| Compound | Symmetry | System | Theory | Result | measured |
|---|---|---|---|---|---|
| LaRhSn | P-62m | - | DFT-r2SCAN | calculated band gap in the presence of spin-orbit coupling 0.00 eV | band gap = 0 eV (a metal, no gap) |
| alpha-alumina | - | complex formed by substitutional Hf on the Al site and substitutional N on the O site | DFT-HSE06 | complex binding energy ((Hf(Al)-N(O))•• from Hf(Al)• + N(O)•, energy cost of separating the pair) -0.09 eV; complex binding energy ((Hf(Al)-N(O))• from Hf(Al)• + N(O)×, energy cost of separating the pair) 0.11 eV; complex binding energy ((Hf(Al)-N(O))× from Hf(Al)• + N(O)′, energy cost of separating the pair) 0.91 eV; complex binding energy ((Hf(Al)-N(O))′ from Hf(Al)× + N(O)′, energy cost of separating the pair) 0.21 eV; complex binding energy ((Hf(Al)-N(O))′′ from Hf(Al)′ + N(O)′, energy cost of separating the pair) -0.13 eV | - |